Calculated properties

According to r2SCAN+D3(BJ), P incorporated on the S sublattice (site 1 of 2) in 4H-zinc sulphide (25% P) has a calculated widest gap near the Fermi level of 1.697 eV and a calculated gap between filled and empty levels of 0.000 eV. As measured, undoped ZnS (4H, P63mc) has a band gap of 3.85 eV.
According to GGA-PBE, Br substituting for I in matlockite-type BaFI in P4/nmm (1 in 8) has a calculated widest gap near the Fermi level of 4.100 eV and a calculated gap between filled and empty levels of 4.100 eV.
According to PBE+D3, GeSSe in Cc has a calculated widest gap near the Fermi level of 1.710 eV and a calculated gap between filled and empty levels of 1.710 eV.
According to HSE, O incorporated on the F sublattice (2-fold site) in Y<sub>4</sub>As<sub>3</sub>F<sub>3</sub> in P2/m, No. 10 (16.7% O) has a calculated widest gap near the Fermi level of 0.557 eV and a calculated gap between filled and empty levels of 0.000 eV.
According to HSE06@PBE, a 2D form of ordered In<sub>0.5</sub>Ga<sub>0.5</sub>S<sub>0.5</sub>Se<sub>0.5</sub> has a calculated widest gap near the Fermi level of 2.411 eV and a calculated gap between filled and empty levels of 2.411 eV.
At the PBE0@PBE level, Zr substituting for Hf in HfNI in R-3m (1 in 8) shows a calculated widest gap near the Fermi level of 2.586 eV and a calculated gap between filled and empty levels of 2.586 eV.
At the PBE0 level, AlN in Fm-3m shows a calculated widest gap near the Fermi level of 6.716 eV and a calculated gap between filled and empty levels of 6.716 eV. Experiment gives AlN (wurtzite, P63mc) a band gap of 6.2 eV (300 K, direct).
According to HSE, a neutral Te monovacancy (site 2 of 4) in HfGeTe<sub>4</sub> in Cmc2<sub>1</sub>, No. 36 (36-atom cell) (remark: doubtful: the step to a band edge, which was taken from another method's bands, may not hold here) has a calculated widest gap near the Fermi level of 1.009 eV and a calculated gap between filled and empty levels of 1.009 eV. In the lab, undoped HfGeTe4 (Cmc21) shows an optical gap of 0.6 eV (assuming an indirect gap, at room temperature, from a Tauc plot of absorption).
According to HSE, a neutral S monovacancy (3-fold site) in a sheet of ordered Sc<sub>2</sub>S<sub>1.5</sub>Se<sub>1.5</sub> (20-atom cell) (remark: doubtful: the moment doesn't fit the electron count, so bands are partly filled on this k-mesh) has a calculated widest gap near the Fermi level of 1.278 eV, a calculated gap between filled and empty levels of 0.000 eV, a net spin moment of the cell of 1 μB and a largest spin moment on one atom of 0.154 μB.
According to PBE+D3(BJ), trigonal Se in P3121 (remark: doubtful: it relaxed to a cell whose proportions differ from the given one's by over 8%) has a calculated widest gap near the Fermi level of 0.465 eV and a calculated gap between filled and empty levels of 0.465 eV. Measurements on Se (P3121) find a band gap of 1.8 eV (0 K).
At the r²SCAN level, a neutral S self-interstitial (S(i)) in monoclinic Mg6SeSTe4 in #12 (supercell size: 36 atoms) shows a calculated widest gap near the Fermi level of 1.319 eV and a calculated gap between filled and empty levels of 1.319 eV.
At the GGA-PBEsol level, Zr substituting for Sc in ScGaAl2N4 in Pm (under +3% of biaxial strain in the (010) plane ({11-20} on the underlying hexagonal axes), 1 in 4) shows a calculated widest gap near the Fermi level of 2.239 eV and a calculated gap between filled and empty levels of 0.000 eV.
At the HSE06@PBE level, Se incorporated on the S sublattice in InNaS<sub>2</sub> in R-3m, No. 166 (1 in 14) shows a calculated widest gap near the Fermi level of 2.659 eV and a calculated gap between filled and empty levels of 2.659 eV. Experiment gives undoped InNaS2 (R-3m) a band gap of 2.3 eV.
At the HSE03 level, neutral O in an interstitial position in ordered Sc<sub>0.8</sub>In<sub>0.2</sub>N in C2/m, No. 12 (30-atom cell) shows a calculated widest gap near the Fermi level of 1.929 eV and a calculated gap between filled and empty levels of 1.929 eV.
At the r²SCAN level, Zr substituting for Y (site 2 of 2) in Y2TaNbO8 in C2 (1 in 4) shows a calculated widest gap near the Fermi level of 3.635 eV and a calculated gap between filled and empty levels of 0.000 eV.
According to HSE06@PBE, neutral Ga on the In site in IGZO in R3m, No. 160 (28-atom cell) has a calculated widest gap near the Fermi level of 2.982 eV and a calculated gap between filled and empty levels of 2.982 eV. In the lab, undoped InGaZnO4 (R-3m) shows a band gap of 3.27 eV (powder, optical gap).